crystal, symmetry, method, result, expt.
AuPClF₃, Pnma, r2SCAN+rVV10, NN P–F separation 1.54 Å; NN Au–P separation 2.18 Å; NN Au–Cl separation 2.30 Å, -
K3PtIn3O8, R-3m, r²SCAN, E_f -1.64 eV atom⁻¹, -
γ-Ca2SiO4, Pnma, r²SCAN, shear modulus 52.9 GPa; Young's modulus of elasticity 135 GPa; Poisson coefficient 0.27; calculated density 2.98 g/cm3; bulk modulus 97.4 GPa; A^U 0.26, "density = 2.97 g/cm³ (γ, 298 K); Ca2SiO4 (P21/c): bulk modulus = 103 GPa (powder); Ca2SiO4 (phase not stated): Young's modulus = 140 GPa"
HfCoNi₂, P4/mmm, r²SCAN, E_f -0.33 eV atom⁻¹, -